Lu (P6₃/mmc, #194), +0.75% uniaxial strain along [11-20] | PBEsol (remark: without LO-TO splitting) | highest zone-center phonon frequency 127 cm⁻¹
niobium silver silicide NbAgSi₂ (P4/nmm, #129) | HSE03+SOC (remark: without LO-TO splitting) | highest zone-center phonon frequency 387 cm⁻¹
barium silicide BaSi₂ (P4₃32, #212), +1.5% biaxial strain in the (001) plane, other dimensions held | SevenNet-0 (machine-learned potential) (remark: without LO-TO splitting) | highest zone-center phonon frequency 247 cm⁻¹ [lab value: BaSi2 (orthorhombic, Pnma): highest zone-centre phonon 486 cm⁻¹ (film, Raman microscopy)]
RbZn2Cl5 (C2) | PET-MAD-S 1.6 (machine-learned potential) (remark: without LO-TO splitting) | highest zone-center phonon frequency 346 cm⁻¹
4H-Ge, +1.5% shear strain between [0001] and [11-20] | Tersoff (force field) (remark: without LO-TO splitting) | highest zone-center phonon frequency 333 cm⁻¹ [lab value: unstrained Ge (diamond, Fd-3m): highest zone-centre phonon 300.6 cm⁻¹ (Raman)]
SrSnP₂O₈ (C2/m, #12) | SevenNet-l3i5 (machine-learned potential) (remark: without LO-TO splitting) | highest zone-center phonon frequency 1138 cm⁻¹
strontium molybdenum iron phosphide SrMoFeP₂ (I4̄m2, #119) | PBEsol (remark: without LO-TO splitting) | highest zone-center phonon frequency 407 cm⁻¹
yttrium manganese boride YMn₂B₆ (Immm, #71) | SevenNet-l3i5 (machine-learned potential) (remark: without LO-TO splitting) | highest zone-center phonon frequency 924 cm⁻¹
C₂₀H₂₀F₆O₄PS₁₂ (P1̄, #2), at 1.5 GPa | rVV10 (remark: without LO-TO splitting) | highest zone-center phonon frequency 3100 cm⁻¹
Co-Li compound CoLi₇ (Fm3̄m, #225) | PET-OMat-S (machine-learned potential) (remark: not the ground state; without LO-TO splitting) | highest zone-center phonon frequency 456 cm⁻¹
Fe2Co3Ni2 (R3m) | SevenNet-0 (machine-learned potential) (remark: without LO-TO splitting) | highest zone-center phonon frequency 306 cm⁻¹
rubidium lead telluride Rb₂Pb₃Te₅ (C2/m, #12) | PET-MAD-S 1.6 (machine-learned potential) (remark: without LO-TO splitting) | highest zone-center phonon frequency 122 cm⁻¹